DFT results

Task: estimate the DFT (PBEsol) result for LiGaGe (#216) (remark: without LO-TO splitting).
Answer: highest-frequency Γ mode without LO–TO splitting 312 cm^-1

Task: estimate the DFT (PBEsol) result for hexagonal La2O2S (P-3m1) (at 4 GPa).
Answer: mean atomic volume 18.5 Å³/atom
In the lab, La2O2S (P-3m1) at ambient pressure shows a volume of 19.70 Å³/atom (diffraction).

Task: estimate the WC result for Sr4TeS3 (Pm-3m).
Answer: hole conductivity effective mass (directional harmonic mean) 0.409 m₀

Task: estimate the DFT (PBEsol) result for HfTa2CN2 (#156).
Answer: elastic tensor component C33 478.0 GPa, elastic tensor component C44 234.1 GPa, ħω_p (directional average) 8.115 eV, ab-plane unscreened plasma frequency 8.246 eV, free-carrier plasma energy in the c direction 7.848 eV and orientation-averaged ρλ product 6.786 10⁻¹⁶ Ω m²

Q: What does DFT (PBEsol) give for ScTi3Ru4 (#229)?
A: The polycrystalline transverse sound velocity is 3.523 km/s and the Debye characteristic temperature from elastic data is 479.8 K.

Q: What does DFT (PBEsol) give for Ga2PSb (#166)?
A: The electronic DOS in a window of about ±0.2 eV centered on the Fermi energy is 0.427 states/eV per atom, the average band velocity magnitude at EF is 9.427 10⁵ m/s, the ħω_p (directional average) is 7.860 eV, the ab-plane unscreened plasma frequency is 8.010 eV, the free-carrier plasma energy in the c direction is 7.553 eV and the orientation-averaged ρλ product is 8.814 10⁻¹⁶ Ω m².

Task: estimate the DFT (PBEsol) result for γ''-NbNi3 (I4/mmm).
Answer: Debye characteristic temperature from elastic data 476.3 K

Q: What does PW91 give for zincblende CdTe ((111) plane strained biaxially by +2.25%, remaining dimensions unchanged)?
A: The calculated minimum direct band gap is 0.543 eV.
As measured, unstrained CdTe (F-43m) has a band gap of 1.44 eV (298 K).

Task: estimate the MACE-MPA-0 (machine-learned potential) result for wurtzite MgSe (#186).
Answer: total energy with respect to the NaCl-type structure -19.65 meV/atom

Task: estimate the DFT (LDA) result for Sc3PtAu2 (#164).
Answer: E_form -0.98 eV atom⁻¹

Task: estimate the WC result for rocksalt SrTe (#225) ((110) plane strained biaxially by +2.4%, remaining dimensions unchanged) (remark: doubtful).
Answer: electron effective mass m* 0.35 m₀

Task: estimate the PET-OMAD-S (machine-learned potential) result for Y3Ag2Ir (#164).
Answer: mean atomic volume 21.4 Å³/atom